{"formula": "Pd3B", "sg": "P6_322", "measured": "Pd3B (Pnma): band gap 0 eV (metallic, no gap)", "xc": "LAK", "computed band gap [eV]": 0.00}
{"formula": "CaYTeSe", "sg": "R3m", "case": "(11-20) surface, 8.4 Å film", "xc": "HSE06", "computed band gap [eV]": 0.00}
{"formula": "CaLa2Ir", "sg": "R-3m", "case": "(11-20) surface plane, 6.2 Å thin film", "xc": "HSE06", "computed band gap [eV]": 0.00}
{"formula": "ZrMnP", "sg": "Pnma", "xc": "HSE12", "computed band gap [eV]": 0.00}
{"formula": "titanium orthosilicate", "sg": "Cmmm", "xc": "HSE06", "computed band gap [eV]": 2.66}
{"formula": "CuHg2GaTeS3", "sg": "Cm", "xc": "r2SCANh", "computed band gap [eV]": 0.67}
{"formula": "RaO", "case": "(11-20) film, about 12 Å thick", "xc": "HSE06", "computed band gap [eV]": 1.83}
{"formula": "InSbSe3", "sg": "P3m1", "case": "free-standing 2D crystal, 3L", "measured": "bulk InSbSe3 (α, orthorhombic): band gap 1.1 eV", "xc": "N12-SX", "computed band gap [eV]": 0.46}
{"formula": "ilmenite-type zinc tin trioxide", "case": "(11-20) surface plane, 5.3 Å thin film", "measured": "bulk ZnSnO3 (R-3): band gap 3.7 eV (powder, optical absorption)", "xc": "HSE06", "computed band gap [eV]": 3.13}
{"formula": "W2B2C", "sg": "Imm2", "xc": "N12", "computed band gap [eV]": 0.00}
{"formula": "TaPt4", "sg": "I4/m", "case": "(101) surface plane, 13.3 Å thin film", "xc": "HSE06", "computed band gap [eV]": 0.00}
{"formula": "YScAs", "sg": "P4/nmm", "case": "(100) surface, 8.1 Å film", "xc": "PBEsol", "computed band gap [eV]": 0.00}
{"formula": "CaIrO3", "sg": "R-3", "case": "(0001) surface, 9.7 Å film", "measured": "bulk CaIrO3 (post-perovskite, Cmcm): band gap 0.34 eV (resistivity)", "xc": "PBEsol+SOC", "computed band gap [eV]": 0.00}
{"formula": "Ca6Pd5Ag", "sg": "Cmmm", "case": "(010) surface plane, 7.4 Å thin film", "xc": "LDA", "computed band gap [eV]": 0.00}
{"formula": "Ta3Nb8", "sg": "C2/m", "case": "(001) surface plane, 18.6 Å thin film", "xc": "HSE06", "computed band gap [eV]": 0.00}
{"formula": "Ta2VW3", "sg": "P4/mmm", "case": "(110) surface, 6.7 Å film", "xc": "HSE12s", "computed band gap [eV]": 0.00}
{"formula": "Be2Mg4TeSe2S3", "sg": "Cm", "xc": "HSE06", "computed band gap [eV]": 2.48}
{"formula": "TaMo5", "sg": "P-3m1", "case": "(10-10) surface, 15.5 Å film", "xc": "HSEsol+SOC", "computed band gap [eV]": 0.00}
{"formula": "LaYAgCu", "case": "slab cut parallel to the (110) plane, roughly 8 Å in thickness, outermost Ag sites occupied by Zn", "xc": "HSE06", "computed band gap [eV]": 0.00}
{"formula": "Ba2AuSi", "sg": "R3m", "xc": "r2SCAN+SOC", "computed band gap [eV]": 0.00}
{"formula": "Ti4Nb4Zn", "sg": "I4/mmm", "case": "(100) surface plane, 18.7 Å thin film", "xc": "LDA", "computed band gap [eV]": 0.00}
{"formula": "Mg2Ni4C", "sg": "I4_1/amd", "xc": "r2SCAN", "computed band gap [eV]": 0.00}
{"formula": "ordered LaIn0.25Ga0.75", "sg": "R-3m", "case": "(11-20) surface plane, 5.3 Å thin film", "xc": "HSE06", "computed band gap [eV]": 0.00}
{"formula": "tetragonal CsAuI3", "measured": "band gap 1.06 eV (powder, optical absorption edge)", "xc": "WC", "computed band gap [eV]": 0.72}